Benchmark for hexagonal CdTe

### Lattice constant a
| source | value | notes |
|---|---|---|
| GGA-PBEsol | 4.585 Å | calculated |
| GGA-PBE | 4.675 Å | calculated |
| PBE+D3(BJ) | 4.601 Å | calculated |
| r²SCAN | 4.632 Å | calculated |
| DFT-LDA | 4.534 Å | calculated |
| HSE | 4.637 Å | calculated |
| lab | 4.57 Å | - |
| lab | 4.58 Å | wurtzite |
| lab | 4.572 Å | wurtzite |
| lab | 4.6 Å | wurtzite |

### Density
| source | value | notes |
|---|---|---|
| GGA-PBE | 5.493 g/cm³ | calculated |
| GGA-PBEsol | 5.821 g/cm³ | calculated |
| r2SCAN+rVV10 | 5.75 g/cm³ | calculated |
| HSEsol | 5.86 g/cm³ | calculated |
| DFT-LDA | 6.014 g/cm³ | calculated |
| r²SCAN | 5.647 g/cm³ | calculated |
| PBE+D3(BJ) | 5.752 g/cm³ | calculated |
| HSE | 5.634 g/cm³ | calculated |
| HSE06+D3 | 5.95 g/cm³ | calculated |
| lab | 5.9 g/cm³ | wurtzite, 300 K |

### Lattice constant c
| source | value | notes |
|---|---|---|
| r²SCAN | 7.597 Å | calculated |
| PBE+D3(BJ) | 7.558 Å | calculated |
| HSE | 7.597 Å | calculated |
| GGA-PBE | 7.665 Å | calculated |
| GGA-PBEsol | 7.52 Å | calculated |
| DFT-LDA | 7.444 Å | calculated |
| lab | 7.47 Å | wurtzite, 298 K |
| lab | 7.5 Å | wurtzite |